Computed values

## ordered Mg₀.₄Hg₀.₂Zn₀.₄Te (11-20) surface [R3m, No. 160], 4.5 Å thick film
RPBE results
ionization potential: 5.50 eV

## fluorite-type BaF₂, neutral barium vacancy (V_{Ba}), 24-atom host supercell
GGA-PBE results
calculated widest gap near the Fermi level: 6.886 eV
calculated gap between filled and empty levels: 0.000 eV
experimental value: undoped BaF2 (Fm-3m): band gap 10.6 eV (probably a direct gap, at 298 K, by two-photon absorption)

## PdCo₃Si₈ [Cmmm, No. 65], neutral nitrogen in an interstitial position (Nᵢ), 24-site supercell, all Δμ = 0 relative to the elemental phases
PW91 results
remark: doubtful: it includes the strain energy of another functional's geometry
formation energy: 1.90 eV

## GeCrTe3, sheet
GGA-PBE results
electron affinity: 4.56 eV